Computed values

Within DFT (r2SCAN), BaRuO$_3$ (barium ruthenate) in P6$_3$/mmc is found to have a theoretical minimum direct band gap of 0.36 eV.

ordered Hf$_{0.5}$Zr$_{0.5}$O$_2$ in P$\bar{4}$m2 was studied in hybrid DFT (HSE06), where its theoretical minimum direct band gap equals 6.04 eV.

AgSb$_2$O$_6$ in Imma was studied in hybrid DFT (HSE06), where its theoretical minimum direct band gap equals 0.53 eV.

Within r2SCANh, Cu$_2$Mg$_{13}$O$_{16}$ in C2/m is found to have a theoretical minimum direct band gap of 2.28 eV, a ρ$_{calc}$ of 4.00 g/cm3 and an energy relative to the most stable decomposition products of 28 meV/atom.

In$_2$SiO$_5$ in C2/c was studied in hybrid DFT (HSE06), where its theoretical minimum direct band gap equals 3.49 eV.

Within DFT (r2SCAN), half-Heusler LiMgSb is found to have a theoretical minimum direct band gap of 2.42 eV.

CaBe$_2$N$_2$ in I4/mcm was studied in hybrid DFT (HSE06), where its theoretical minimum direct band gap equals 2.78 eV.

BaCu$_2$O$_4$ in C2/m was studied in DFT (r2SCAN), where its theoretical minimum direct band gap equals 1.64 eV.

Within hybrid DFT (HSE06), β-indium monoselenide in P6$_3$/mmc is found to have a theoretical minimum direct band gap of 1.09 eV and a theoretical band gap with SOC of 1.06 eV. In experiments on it, the band gap is 1.34 eV (as the energy of the lowest free exciton, at 17 K, by optical absorption, on a single crystal).

ordered Sr$_{0.5}$Ca$_{0.5}$Te$_{0.5}$Se$_{0.5}$ in R3m was studied in hybrid DFT (HSE06), where its theoretical minimum direct band gap equals 3.18 eV and its theoretical band gap with SOC equals 2.11 eV.

Within r2SCAN+rVV10, Cs3Cu2VWTe8 in P-1 (no spin) is found to have a theoretical minimum direct band gap of 0.66 eV.

Within HSE06+D3, Pb$_2$TeI$_2$ in R$\bar{3}$m is found to have a theoretical minimum direct band gap of 1.91 eV, a theoretical band gap with SOC of 0.99 eV, a ρ$_{calc}$ of 7.10 g/cm3 and an energy relative to the most stable decomposition products of 12 meV/atom.

SrBiMgSbO$_6$ in R3 was studied in hybrid DFT (HSE06), where its theoretical minimum direct band gap equals 4.41 eV.

Within hybrid DFT (HSE06), CuPO3 in Pnma is found to have a theoretical minimum direct band gap of 3.82 eV.

Within hybrid DFT (HSE06), HgAsO$_3$I in P$\bar{1}$ is found to have a theoretical minimum direct band gap of 2.31 eV and a theoretical band gap with SOC of 2.03 eV.

Within hybrid DFT (HSE06), Lu$_2$S$_3$ (lutetium sulfide) in Ia$\bar{3}$ is found to have a theoretical minimum direct band gap of 3.22 eV and a theoretical band gap with SOC of 3.18 eV. When Lu2S3 (R-3c) is measured, the band gap is 3.44 eV (295 K, optical absorption edge).

NaBaAgSiO$_4$ in P2$_1$2$_1$2$_1$ was studied in hybrid DFT (HSE06), where its theoretical minimum direct band gap equals 3.80 eV and its theoretical band gap with SOC equals 3.76 eV.

Zn$_3$WO$_6$ in R$\bar{3}$ was studied in hybrid DFT (HSE06), where its theoretical minimum direct band gap equals 4.08 eV and its theoretical band gap with SOC equals 3.85 eV.

Ba$_5$(BO$_3$)$_3$Br in P6$_3$ was studied in hybrid DFT (HSE06), where its theoretical minimum direct band gap equals 4.66 eV.

Within hybrid DFT (HSE06), Ga$_4$Al$_2$O$_7$ in Cmc2$_1$ is found to have a theoretical minimum direct band gap of 4.17 eV, a theoretical band gap with SOC of 4.17 eV, a ρ$_{calc}$ of 4.06 g/cm3 and an energy relative to the most stable decomposition products of 33 meV/atom.

Within DFT (r2SCAN), Sc$_5$Re$_2$O$_{12}$ in C2/m is found to have a theoretical minimum direct band gap of 0.17 eV.

Within hybrid DFT (HSE06), AgMgZnAlTe$_4$ in I$\bar{4}$ is found to have a theoretical minimum direct band gap of 2.44 eV and a theoretical band gap with SOC of 2.21 eV.

Within hybrid DFT (HSE06), Ca$_2$O(O$_2$) in P2/c is found to have a theoretical minimum direct band gap of 4.84 eV.

Within hybrid DFT (HSE06), ScCrV$_3$MoO$_9$ in P$\bar{3}$ is found to have a theoretical minimum direct band gap of 2.13 eV, a ρ$_{calc}$ of 5.18 g/cm3 and an energy relative to the most stable decomposition products of 39 meV/atom.